First-principles data

| Compound | Space group | measured | Theory | a-axis lattice constant [Å] | Lattice parameter c [Å] |
|---|---|---|---|---|---|
| rutile TiO2 | P42/mnm | a = 4.58, c = 2.95 Å (rutile) | DFT-r2SCAN | 4.602 | 2.959 |
| Ru2Ge3 | P-4c2 | a = 5.67, c = 9.184 Å (diffraction) | rev-vdW-DF2 | 5.753 | 9.317 |